Calculated properties

When HfH$_2$SeS [C2/m, No. 12] is calculated with HSE06+D3(BJ), the electron band mass is 0.49 mₑ. We ran hybrid DFT (HSE06) on Ga$_2$S$_2$Se [Imm2, No. 44] and found that its theoretical smallest direct gap is 1.853 eV. We ran CHGNet 0.3.0 (machine-learned potential) on lithium hexahydridoplatinate(IV) (Li$_2$PtH$_6$) [Fm$\bar{3}$m, No. 225] ((001)-plane biaxial strain: +1.2%) and found that its cell volume per atom is 8.5 A^3/atom. When Ir$_5$CuAl$_4$ [P4/mmm, No. 123] is calculated with DFT (PBEsol), the resistivity ρ at 300 K is 7.3 μΩ cm. When MgMo$_2$Si$_2$ [P4/mbm, No. 127] is calculated with PET-OMat-S (machine-learned potential), the minimum optical phonon frequency ω$_{min}$ at the Γ point (imaginary modes negative) is 143.5 cm^-1. When Cd$_4$S$_2$SeTe [I$\bar{4}$2m, No. 121] is calculated with DFT (PBEsol), the bulk modulus B is 53 GPa. When ZrVP [P$\bar{6}$2m, No. 189] is calculated with rMS-RPBEl, the near-Fermi-level density of states (DOS, window half-width ≈ 0.2 eV) is 0.325 states/eV per atom, the spin polarization near E$_F$ is -15.88 % and the highest spin magnetic moment among all atomic sites is 1.335 μB. We ran DFT (PBEsol) on SrBiPO$_6$ [P312, No. 149] and found that its cell volume per atom is 13.4 A^3/atom. When NaMnCl3 (R-3) is measured, the volume is 23.36 Å³/atom (diffraction). When ilmenite-type sodium manganese trichloride is calculated with SevenNet-l3i5 (machine-learned potential), the cell volume per atom is 24.0 A^3/atom. When Mo4V2C3 [P31m] is calculated with optB88-vdW, the near-Fermi-level density of states (DOS, window half-width ≈ 0.2 eV) is 0.516 states/eV per atom. We ran DFT (PBEsol) on K$_5$AgO$_2$Po [P4/mmm, No. 123] and found that its hole conductivity effective mass (directional harmonic mean) is 1.458 mₑ, its G$_{VRH}$ is 10.81 GPa, its E$_{Hill}$ is 28.02 GPa, its elastic stiffness c11 is 41.49 GPa and its elastic stiffness c12 is 8.92 GPa. When LiVF$_6$ [C2/m, No. 12] (+2.4% axial strain along [001] at fixed cross-section) is calculated with r²SCAN+D3(BJ), the theoretical band-gap energy is 3.43 eV. We ran DFT (r2SCAN) on BaHfAs$_2$ [R$\bar{3}$m, No. 166] and found that its minimum optical phonon frequency ω$_{min}$ at the Γ point (imaginary modes negative) is 79.32 cm^-1. When Cr$_2$Mn$_3$Al [P4/mmm, No. 123] ((001)-plane biaxial strain: +1.5%) is calculated with DFT (LDA), the theoretical band-gap energy is 0.00 eV. When In$_5$Ga$_2$N$_3$As$_4$ [R3m, No. 160] is calculated with DFT (LDA), the theoretical band-gap energy is 0.00 eV. When NaCaYF$_6$ [P3, No. 143] is calculated with DFT (PBEsol), the ε$_s$ is 9.1. We ran AM05 on Y$_2$PdSn$_3$ [Cm, No. 8] (constrained to the Ca$_2$PdSn$_3$ lattice) (remark: doubtful: a control may not isolate what it is meant to, or may not be quite as described) and found that its near-Fermi-level density of states (DOS, window half-width ≈ 0.2 eV) is 0.500 states/eV per atom. Experiment gives HfNBr (R-3m) a = 3.61, c = 29.294 Å (single crystal, single-crystal X-ray diffraction). We ran r²SCAN+D3(BJ) on beta-hafnium nitride bromide [R$\bar{3}$m, No. 166] and found that its unit cell dimension a is 3.604 angstrom, its lattice parameter c is 29.34 angstrom, its mass density is 8.224 g/cc, its average nearest-neighbor distance is 2.372 angstrom and its average distance from Hf to its 4 nearest neighbors is 2.131 angstrom. When beta-CoGa is calculated with HSE12, the near-Fermi-level density of states (DOS, window half-width ≈ 0.4 eV) is 0.278 states/eV per atom. We ran PET-OMAD-S+D3(BJ) (machine-learned potential) on TiSi$_2$C$_3$ [P3m1, No. 156] and found that its enthalpy of formation is -0.17 eV atom⁻¹. When SrNiCuSi [P6$_3$mc, No. 186] is calculated with hybrid DFT (HSE06), the near-Fermi-level density of states (DOS, window half-width ≈ 0.2 eV) is 0.316 states/eV per atom. We ran DFT (LDA) on Sr$_2$NiCuSb$_2$ [P$\bar{6}$m2, No. 187] and found that its cell volume per atom is 23.8 A^3/atom. We ran hybrid DFT (HSE06) on AgAl$_2$Te$_3$I [Cm, No. 8] (remark: doubtful) and found that its electron band mass is 0.26 mₑ. We ran PET-MAD-S 1.6 (machine-learned potential) on Cu$_6$SnWSe$_7$S [R3m, No. 160] and found that its G$_{VRH}$ is 21.03 GPa, its E$_{Hill}$ is 55.75 GPa, its ω$_{max}$(Γ) of the simulation cell is 293.2 cm^-1, its mixing enthalpy with respect to F$\bar{4}$3m Cu$_6$SnWSe$_8$ and F$\bar{4}$3m Cu$_6$SnWS$_8$ is 4.742 meV per atom, its isotropic Poisson ratio (VRH) is 0.326 and its aggregate compressional wave velocity V$_P$ is 3.681 km/s.